At the r²SCAN level, UWN2 (space group No. 62) shows a maximum local magnetic moment of 1.49 μ_B, a net magnetization of 0.45 T, a modulus of the electron spin polarization P(EF) of 72 % and an energy advantage of parallel spin alignment over the best alternative arrangement of 23 meV per magnetic atom. At the r²SCAN level, Na2W3Mo3Se6 (space group P-6) shows a formation energy of -0.6 eV/atom. According to r2SCAN+rVV10, Ca6N (space group No. 148) has a computed energy band gap of 0.0 eV. At the r2SCAN+rVV10 level, La2PBr2 (space group No. 166) shows a magnetic moment per atom of 0.0 Bohr magnetons per atom. According to DFT-LDA, L12 YPt3 (compare: elements) has a computed Kohn–Sham gap in the local-density approximation (LDA) of 0.00 eV. At the r2SCAN+rVV10 level, EuCN2 (space group No. 140) shows a formation energy of -1.0 eV/atom. According to r2SCANh, Li2WO4 (space group Fd-3m) has a computed energy band gap of 6.2 eV. As measured, Li2WO4 (R-3) has an optical gap of 3.5 eV (indirect allowed Tauc fit, UV-Vis Kubelka-Munk Tauc plot). At the r²SCAN level, La2NiCoO6 (space group P21/c) shows a volume per atom of 11 A^3/atom. According to r2SCAN+rVV10, Na3LaS3 (space group No. 221) has a volume per atom of 27 A^3/atom. According to HSE, LiSmS2 (space group No. 166) (remark: 4f levels left out) has a computed minimum direct energy gap of 3.49 eV. At the r2SCAN with spin-orbit coupling level, Na2PtSe2 (space group No. 36) shows a valley splitting at the valence band maximum (r2SCAN) of 0.000 meV. According to r2SCAN+rVV10, MnBr3 (space group No. 146) has a calculated density of 4.51 g/cm^3 and an E_coh of 2.90 eV/atom. According to r²SCAN, Ta5Ni2Ge3 (space group P4/mbm) has a magnetic moment per atom of 0.0 Bohr magnetons per atom. At the r²SCAN level, Sr2NiH5 (space group No. 31) shows a largest altermagnetic band splitting of 0.26 eV, a mean altermagnetic band splitting of 0.056 eV and an energy by which the lowest altermagnetic ordering is favored over its best non-AM competitor of 0.9 meV per magnetic atom. At the r2SCAN+U level, MnHfV2O8 (space group No. 119) shows a formation energy of -2.7 eV/atom. At the GGA-PBE level, ReFeB (space group No. 62) shows a magnetic moment per atom of 0.0 Bohr magnetons per atom. At the GGA-PBE level, CaSe2 (space group Pa-3) shows a formation energy of -1.3 eV/atom. According to r2SCAN+U, NaFe2F6 (space group No. 5) has a computed energy band gap of 0.9 eV. According to r2SCAN+rVV10, gamma-CuBr (space group No. 216) has a shear modulus G of 10 GPa and a Young's modulus of 30 GPa. According to r2SCAN+D4, Au3AsSe (space group R3m) has a formation energy of -0.1 eV/atom. At the r²SCAN level, RbBiMgPdO6 (space group No. 149) shows a volume per atom of 17 A^3/atom. At the r²SCAN level, TaNbNi4Ir2 (space group No. 38) shows a formation energy of -0.5 eV/atom. According to r²SCAN, Rb2CoO3 (space group Cmcm) has a volume per atom of 20 A^3/atom. According to r²SCAN, Gd2SnSe4 (space group No. 43) has a magnetic moment per atom of 0.0 Bohr magnetons per atom. At the r²SCAN level, Ho5In3 (space group No. 193) shows a calculated density of 8.52 g/cm^3, a ΔE vs. competing phases of 22 meV atom⁻¹ and a total density of states (TDOS) at EF of 1.13 per eV per atom. At the r²SCAN level, LaMnNi3Pd (space group No. 194) shows a volume per atom of 16 A^3/atom. According to r²SCAN, NaMn2H3O (space group I-4m2) has a computed minimum direct energy gap of 1.70 eV. At the HSE level, Si2O3(SO4) (space group P41212) shows a magnetic moment per atom of 0.0 Bohr magnetons per atom. According to r²SCAN, double perovskite La2MgSnO6 has a volume per atom of 13 A^3/atom. According to GGA-PBE, Cs4SiSe4 (space group No. 121) has a volume per atom of 57 A^3/atom. When Cs4SiSe4 (P-43n) is measured, the volume is 39.32 Å³/atom (293 K, diffraction). According to r²SCAN, K3Au5In (space group No. 74) has a magnetic moment per atom of 0.0 Bohr magnetons per atom. At the r2SCAN+U level, Na2CoF6 (space group P42/mnm) shows a volume per atom of 13 A^3/atom.